Calculated properties

Compound	Space group	System	measured	Functional	Result
C-type Lu2Si2O7	-	temperature: 300	thermal conductivity 8.7 W/(m K) (polycrystal, 295 K, steady-state thermoreflectance)	r2SCAN meta-GGA	maximum directional lattice thermal conductivity at 300 K from the Boltzmann transport equation with r2SCAN 11.29 W/(m·K); isotopically pure average lattice thermal conductivity at 300 K (r2SCAN, BTE) 9.25 W/(m·K); r2SCAN BTE 4ph share of heat-carrying phonon scattering at T = 300 K 10.7 %; phonon mean free path at which the normalized cumulative κL reaches 0.5 (BTE with r2SCAN, T = 300 K) 70.4 nm; κL along a at 300 K (BTE, r2SCAN) 10.94 W/(m·K); BTE-calculated b-direction phonon thermal conductivity κph at 300 K in r2SCAN 7.26 W/(m·K)
cubic Li3Pd4Sb	Im-3m	-	-	r²SCAN+rVV10	enthalpy of formation -0.56 eV per atom
orthorhombic HoTiFe8Co3	Imm2	(112) facet	-	r2SCAN meta-GGA	surface energy 2.26 J m⁻²
rhombohedral NiIrF6	R-3	-	-	r2SCAN meta-GGA	enthalpy of formation -1.89 eV per atom
tetragonal Zr3SiO8	I-42m	-	-	r2SCAN meta-GGA	density 5.53 g cm⁻³; energy above the convex hull of competing phases 47 meV/atom; energy of cohesion 7.24 eV per atom
rhombohedral Dy6NpO12	R-3	-	-	r2SCAN meta-GGA	shear modulus 65 GPa; modulus of elasticity in tension 171 GPa
monoclinic CuPdS2	P2_1/c	-	-	r2SCAN meta-GGA	calculated band gap 0.00 eV
orthorhombic TiNi4Zn3	Pmma	-	-	r2SCAN meta-GGA	density 8.32 g cm⁻³; energy above the convex hull of competing phases 16 meV/atom; energy of cohesion 3.78 eV per atom; N(EF) 0.38 per eV per atom
monoclinic Cu2CdSnSe3S	Cm	-	-	r²SCAN+rVV10	shear modulus 22 GPa; modulus of elasticity in tension 60 GPa
Mg5Ag3	I4/mcm	(411) surface	-	r2SCAN meta-GGA	E_vac − EF 3.85 eV
Nb13Pd3	R-3m	(21-31) surface	-	r2SCAN meta-GGA	surface energy 2.47 J m⁻²
Li2Tl2GeTe4	C222	-	-	a fit to the RPA's screening (on r²SCAN's bands)	inverse screening length 1.11 Å⁻¹